Sn2S3Se [P3m1]
functional: r²SCAN+rVV10
calculated widest band gap in the vicinity of the Fermi level: 0.994 eV
calculated gap between the highest occupied and lowest unoccupied levels: 0.994 eV

Bi4V2O11 [P-1], Ge substituting for Bi (site 1 of 2), 1 in 8
functional: HSE
calculated widest band gap in the vicinity of the Fermi level: 2.406 eV
calculated gap between the highest occupied and lowest unoccupied levels: 2.406 eV
total spin moment m<sub>s</sub> of the cell: 1 Bohr magnetons
largest local spin magnetic moment μ<sub>spin</sub>: 0.757 Bohr magnetons

In<sub>3</sub>Al<sub>2</sub>As<sub>5</sub> [I-4m2, no. 119]
functional: r²SCAN
calculated widest band gap in the vicinity of the Fermi level: 0.856 eV
calculated gap between the highest occupied and lowest unoccupied levels: 0.856 eV

Ca3MgO4 [Pmmm], As substituting for O (site 2 of 3), 1 in 16
functional: r²SCAN+D3(BJ)
calculated widest band gap in the vicinity of the Fermi level: 2.333 eV
calculated gap between the highest occupied and lowest unoccupied levels: 0.504 eV

HfZrSn<sub>2</sub>Se<sub>8</sub> [P-3m1, no. 164], Se-site I (site 2 of 4), 1 out of 24
functional: B1WC
remark: doubtful
calculated widest band gap in the vicinity of the Fermi level: 0.452 eV
total spin moment m<sub>s</sub> of the cell: 0.500 Bohr magnetons
largest local spin magnetic moment μ<sub>spin</sub>: 0.045 Bohr magnetons

Cd<sub>8</sub>S<sub>7</sub>Se [Pmm2, no. 25], neutral S on the Cd site (site 5 of 6), periodic cell with 32 atoms
functional: HSE
calculated widest band gap in the vicinity of the Fermi level: 1.617 eV
calculated gap between the highest occupied and lowest unoccupied levels: 1.617 eV

Li<sub>2</sub>ClBr [I-42d, no. 122], Cl-site I, 1 out of 8
functional: DD-r²SCANH
calculated widest band gap in the vicinity of the Fermi level: 7.461 eV
calculated gap between the highest occupied and lowest unoccupied levels: 7.461 eV

In<sub>2</sub>Al<sub>5</sub>P<sub>3</sub>As<sub>4</sub> [P1, no. 1]
functional: HSE
calculated widest band gap in the vicinity of the Fermi level: 1.922 eV
calculated gap between the highest occupied and lowest unoccupied levels: 1.922 eV

Rb<sub>2</sub>KCu<sub>3</sub>As<sub>2</sub> [R-3m, no. 166]
functional: TASK
calculated widest band gap in the vicinity of the Fermi level: 2.097 eV
calculated gap between the highest occupied and lowest unoccupied levels: 2.097 eV

Sc3GaAl2N6 [Pm], neutral N interstitial, 24-atom cell
functional: HSE
calculated widest band gap in the vicinity of the Fermi level: 1.039 eV
calculated gap between the highest occupied and lowest unoccupied levels: 0.000 eV

Ge<sub>3</sub>Si<sub>3</sub>N<sub>8</sub> [R3, no. 146]
functional: GW (G0W0@r²SCAN)
calculated widest band gap in the vicinity of the Fermi level: 4.942 eV
calculated gap between the highest occupied and lowest unoccupied levels: 4.942 eV

LiH<sub>2</sub>SeI [Pmma, no. 51]
functional: HSE
calculated widest band gap in the vicinity of the Fermi level: 4.078 eV
calculated gap between the highest occupied and lowest unoccupied levels: 4.078 eV

SeO<sub>2</sub> (selenium dioxide) [P2<sub>1</sub>2<sub>1</sub>2<sub>1</sub>, no. 19], O-site P (1-fold site), 1 out of 16
functional: HSE06+D3
calculated widest band gap in the vicinity of the Fermi level: 2.244 eV
calculated gap between the highest occupied and lowest unoccupied levels: 2.244 eV
total spin moment m<sub>s</sub> of the cell: 1 Bohr magnetons
largest local spin magnetic moment μ<sub>spin</sub>: 0.398 Bohr magnetons

LaScGeO<sub>5</sub> [C2/c, no. 15], La-site Ba, 1 out of 4
functional: r²SCAN+D3(BJ)
calculated widest band gap in the vicinity of the Fermi level: 3.519 eV
calculated gap between the highest occupied and lowest unoccupied levels: 1.058 eV

Pb<sub>8</sub>Se<sub>5</sub>Te<sub>3</sub> [R-3m, no. 166], neutral Se vacancy defect (site 3 of 3), periodic cell with 48 atoms
functional: HSEsol+SOC
remark: doubtful: the step to a band edge, which was taken from another method's bands, may not hold here
calculated widest band gap in the vicinity of the Fermi level: 0.203 eV
calculated gap between the highest occupied and lowest unoccupied levels: 0.203 eV

post-perovskite magnesium metagermanate [Cmcm, no. 63], O-site S (4-fold site), 1 out of 18
functional: evGW@r²SCAN
calculated widest band gap in the vicinity of the Fermi level: 4.189 eV
calculated gap between the highest occupied and lowest unoccupied levels: 4.189 eV
experiment: undoped MgGeO3 (Pbca): optical gap = 5.68 eV (polycrystal, 295 K, diffuse reflectance)

RbLiCrO<sub>4</sub> [P31c, no. 159], O-site Cl (5-fold site), 1 out of 24
functional: HSE
remark: doubtful
calculated widest band gap in the vicinity of the Fermi level: 2.471 eV

Zr<sub>2</sub>TiGeO<sub>8</sub> [C222, no. 21], neutral Zr on the Ti site, periodic cell with 48 atoms
functional: mBEEF
calculated widest band gap in the vicinity of the Fermi level: 3.352 eV
calculated gap between the highest occupied and lowest unoccupied levels: 3.352 eV

Al4PAs3 [Pmn21], Ti substituting for Al (site 3 of 4), 1 in 16
functional: r²SCAN
remark: doubtful
calculated widest band gap in the vicinity of the Fermi level: 0.508 eV
calculated gap between the highest occupied and lowest unoccupied levels: 0.260 eV

GaAlPAs [Pmm2], Zn substituting for Al, 1 in 8
functional: GGA-PBEsol
calculated widest band gap in the vicinity of the Fermi level: 1.037 eV
calculated gap between the highest occupied and lowest unoccupied levels: 0.000 eV

monoclinic aluminum niobate [C2/m, no. 12], Nb-site Ir, with 16.7% iridium
functional: HSE
calculated widest band gap in the vicinity of the Fermi level: 2.185 eV
calculated gap between the highest occupied and lowest unoccupied levels: 2.185 eV
total spin moment m<sub>s</sub> of the cell: 2 Bohr magnetons

SiCl<sub>2</sub> (silicon dichloride) [Pnma, no. 62]
functional: r²SCAN+rVV10
calculated widest band gap in the vicinity of the Fermi level: 2.105 eV
calculated gap between the highest occupied and lowest unoccupied levels: 2.105 eV

Na4TiO4 [P-1]
functional: r²SCAN+rVV10
calculated widest band gap in the vicinity of the Fermi level: 3.922 eV
calculated gap between the highest occupied and lowest unoccupied levels: 3.922 eV

MgLa<sub>2</sub>SiO<sub>6</sub> [I4/m, no. 87], Mg-site Au, 1 out of 4
functional: HSE
remark: doubtful
calculated widest band gap in the vicinity of the Fermi level: 2.342 eV

YCuSe2 [P21/c]
functional: HISS
calculated widest band gap in the vicinity of the Fermi level: 2.299 eV
calculated gap between the highest occupied and lowest unoccupied levels: 2.299 eV

ZnTe (zinc telluride) [P6<sub>4</sub>22, no. 181], Zn-site Mg, 1 out of 12
functional: HSE12s
calculated widest band gap in the vicinity of the Fermi level: 1.505 eV
calculated gap between the highest occupied and lowest unoccupied levels: 1.505 eV
experiment: undoped ZnTe (zincblende, F-43m): band gap = 2.28 eV (300 K)

wurtzite-stannite Cu<sub>2</sub>CdSiS<sub>4</sub>, Cd-site Ag, 1 out of 4
functional: HSE
calculated widest band gap in the vicinity of the Fermi level: 2.406 eV
calculated gap between the highest occupied and lowest unoccupied levels: 0.000 eV
experiment: undoped Cu2CdSiS4 (wurtz-stannite, Pmn21): band gap = 2.45 eV (300 K, indirect)

Cd<sub>5</sub>Zn<sub>2</sub>Se<sub>3</sub>Te<sub>4</sub> [P1, no. 1], neutral Zn on the Te site (site 3 of 4), periodic cell with 28 atoms
functional: HSEsol
calculated widest band gap in the vicinity of the Fermi level: 0.720 eV
calculated gap between the highest occupied and lowest unoccupied levels: 0.720 eV

pyrite-type magnesium peroxide, O-site Be, with 3.12% beryllium
functional: r²SCAN0
calculated widest band gap in the vicinity of the Fermi level: 5.106 eV
calculated gap between the highest occupied and lowest unoccupied levels: 5.106 eV
experiment: MgO2 (Pa-3): optical gap = 4.41 eV (nanostructure, UV-Vis absorption)

Y3Sc4N7 [Immm], S substituting for N (site 3 of 4), 1 in 14
functional: HSE
calculated widest band gap in the vicinity of the Fermi level: 0.999 eV
calculated gap between the highest occupied and lowest unoccupied levels: 0.000 eV

Zn<sub>3</sub>In<sub>2</sub>Ge<sub>3</sub>N<sub>8</sub> [Pm, no. 6], neutral N vacancy defect (site 6 of 8), periodic cell with 32 atoms
functional: GGA-PBEsol
remark: doubtful
calculated widest band gap in the vicinity of the Fermi level: 0.687 eV

RbHS [R3m], neutral Rb vacancy, 36-atom cell
functional: optPBE-vdW
calculated widest band gap in the vicinity of the Fermi level: 3.257 eV
calculated gap between the highest occupied and lowest unoccupied levels: 0.000 eV